HSE06 hybrid DFT gives NaGeO6I [P312] (-2% (0001) biaxial strain) an average volume per atom of 12.3 Å^3/atom.
optB86b-vdW gives NaLiTe [P42/mmc] an average volume per atom of 27.9 Å^3/atom. In the lab, NaLiTe (Pnma) shows a volume of 25.07 Å³/atom (diffraction).
r2SCAN+D3(BJ) predicts that Bi2Sb2SSeTe4 [Cm] (+1% uniaxial strain along [001]) has an average volume per atom of 31.3 Å^3/atom.
DFT-LDA predicts that SnCl3Br [Pmn21] has an average volume per atom of 29.0 Å^3/atom.